{"compound": "Ruddlesden-Popper SnSr2O4", "space_group": "I4/mmm, tetragonal", "method": "DFT (PBEsol)", "static dielectric constant": 30}
{"compound": "Ga8P3As3Sb2", "space_group": "Pm, monoclinic", "system": "+3.6% [001]/[010] shear strain", "method": "r2SCAN meta-GGA", "computed smallest direct gap [eV]": 0.452}
{"compound": "MoTiZr2Si8", "space_group": "P2, monoclinic", "method": "DFT (PBEsol)", "volume [Å³/atom]": 15}
{"compound": "Nb2O5", "space_group": "Pmmn", "system": "+2.4% biaxial strain in the (001) plane, other dimensions held", "method": "DFT (PBE)", "mean in-plane stress, positive in tension [GPa]": 9.622}
{"compound": "Mo3TiS4Se4", "space_group": "Pmm2, orthorhombic", "system": "(010) plane strained biaxially by +2%", "method": "DFT-LDA", "remark": "doubtful: the average over energy may be far from the value at the Fermi level itself, and can even change the other way", "density of states within about 0.4 eV of the Fermi level [states/eV per atom]": 0.340}
{"compound": "Zr2AgCuSi4", "space_group": "P-4m2", "system": "-1% uniaxial strain along [110]", "method": "DFT (PBEsol)", "computed band gap [eV]": 0.0}
{"compound": "W4CS", "space_group": "I-4m2, tetragonal", "method": "LAK", "computed band gap [eV]": 0.0}
{"compound": "HfSn3C4", "space_group": "P-43m", "method": "PET-OMAD-S (machine-learned potential)", "volume [Å³/atom]": 16}
{"compound": "Ga2InSc2N5", "space_group": "R3m, rhombohedral", "method": "PET-OMat-S (machine-learned potential)", "shear modulus (Hill average) [GPa]": 80.21, "Young's modulus (Hill average) [GPa]": 210.7, "elastic constant C11 [GPa]": 350.0, "elastic constant C12 [GPa]": 139.1, "elastic constant C13 [GPa]": 88.58, "elastic constant C33 [GPa]": 363.4}
{"compound": "Ni9Fe2Mn", "space_group": "P-3m1, trigonal", "system": "(0001) plane strained biaxially by +1.5%", "method": "DFT (PBEsol)", "density of states within about 0.4 eV of the Fermi level [states/eV per atom]": 0.846, "spin polarisation near the Fermi level [%]": -37.12, "largest spin moment on one atom [μB]": 3.221, "energy relative to the unstrained cell [meV/atom]": 6.606, "mean in-plane stress, positive in tension [GPa]": 6.324}
{"compound": "Si2CN4", "space_group": "Aea2, orthorhombic", "system": "(001) plane strained biaxially by -2.4%", "method": "DFT (PBEsol)", "energy relative to the unstrained cell [meV/atom]": 16.07, "mean in-plane stress, positive in tension [GPa]": -6.228}
{"compound": "Sb2Te3", "space_group": "R-3m", "method": "SevenNet-0+D3(BJ) (machine-learned potential)", "elastic constant C44 [GPa]": 14.14}
{"compound": "ordered Hf0.25Zr0.75S2", "space_group": "Pm, monoclinic", "method": "DFT (PBEsol)", "formation energy [eV/atom]": -1.6}
{"compound": "NaLiTa2O6", "space_group": "Fm-3m", "method": "DFT (PBE)", "volume [Å³/atom]": 12}
{"compound": "Ta4C3N", "space_group": "Fmm2, orthorhombic", "system": "+1.12% [100]/[010] shear strain", "method": "DFT (PBE)", "remark": "doubtful: it includes the strain energy of another functional's geometry", "energy relative to the unstrained cell [meV/atom]": 0.635}
{"compound": "BaPd2PAs", "space_group": "P4mm", "method": "DFT (PBE)", "density of states within about 0.2 eV of the Fermi level [states/eV per atom]": 0.314, "shear modulus (Hill average) [GPa]": 27.64, "Young's modulus (Hill average) [GPa]": 71.61, "elastic constant C11 [GPa]": 128.5, "elastic constant C12 [GPa]": 27.74, "elastic constant C13 [GPa]": 37.07}
{"compound": "w-BN", "system": "uniaxially strained by +1% along [0001]", "method": "vdW-DF-cx", "energy relative to the unstrained cell [meV/atom]": 1.919, "uniaxial stress, positive in tension [GPa]": 10.02}
{"compound": "Ti2NbN3", "space_group": "P-3m1", "method": "PET-OMat-S (machine-learned potential)", "volume [Å³/atom]": 10}
{"compound": "Al2GaSb2As", "space_group": "P3m1, trigonal", "system": "(10-10) plane strained biaxially by +3%", "method": "r2SCAN meta-GGA", "energy relative to the unstrained cell [meV/atom]": 18.05, "mean in-plane stress, positive in tension [GPa]": 3.452}
{"compound": "CdRbF3", "space_group": "Pm-3m, cubic", "system": "biaxially strained by -2.25% in the (110) plane, cell otherwise fixed", "method": "r2SCAN meta-GGA", "electron effective mass [m_e]": 0.44}
{"compound": "Sc2SnTe4", "system": "two-dimensional crystal", "method": "DFT (PBE)", "mean in-plane Young's modulus of the sheet [N/m]": 72.65}
{"compound": "HS", "space_group": "P63mc, hexagonal", "method": "r2SCAN meta-GGA", "remark": "doubtful: it includes the strain energy of another functional's geometry", "energy relative to the P41212 structure [meV/atom]": 441.0}
{"compound": "GaB4N3Sb2", "space_group": "R3m, rhombohedral", "method": "DFT (PBEsol)", "density [g/cm³]": 5.637, "mean distance to the nearest neighbour [Å]": 1.719, "lattice constant a [Å]": 3.184, "lattice constant c [Å]": 40.11, "mean distance from the Sb site to its first shell of neighbours [Å]": 2.175}
{"compound": "WNa3N3", "space_group": "Cc, monoclinic", "system": "(010) plane strained biaxially by +1.5%", "method": "DFT (PBE)", "volume [Å³/atom]": 16, "experiment": "unstrained WNa3N3 (Cc): volume 15.37 Å³/atom (293 K, diffraction)"}
{"compound": "Ni2Ti2GeSi3", "space_group": "Pm, monoclinic", "system": "(001) plane strained biaxially by +2%", "method": "DFT (PBE)", "density of states within about 0.2 eV of the Fermi level [states/eV per atom]": 0.650, "energy relative to the unstrained cell [meV/atom]": 6.560, "mean in-plane stress, positive in tension [GPa]": 3.607}
{"compound": "GaInS3", "space_group": "R3c, rhombohedral", "method": "SevenNet-0 (machine-learned potential)", "volume [Å³/atom]": 21}
{"compound": "CSiO4", "space_group": "F-43m, cubic", "method": "PBE0@PBE", "computed band gap [eV]": 8.3}
{"compound": "Re2CrO9", "space_group": "P4/mmm, tetragonal", "method": "DFT (PBEsol)", "formation energy [eV/atom]": -1.6}
{"compound": "Ga", "space_group": "I-43d", "system": "-1% biaxial strain in the (111) plane", "method": "r2SCAN meta-GGA", "lattice constant a [Å]": 5.960, "density [g/cm³]": 6.563, "mean distance to the nearest neighbour [Å]": 2.771, "shortest distance from Ga to its first shell of neighbours [Å]": 2.771, "strain normal to the (111) plane [%]": 1.057, "experiment": "unstrained Ga (alpha (A11), Cmce): density 5.91 g/cm³"}
{"compound": "CuAu-type PtNi", "method": "MEAM (force field)", "volume [Å³/atom]": 13}
{"compound": "ordered ZnSe0.2Te0.8", "space_group": "R3m, rhombohedral", "method": "PBE+D3", "electron effective mass [m_e]": 0.10}
{"compound": "vacancy-ordered double perovskite TiK2Cl6", "space_group": "Fm-3m, cubic", "method": "DFT (PBEsol)", "remark": "without LO-TO splitting", "highest zone-center phonon [cm-1]": 333}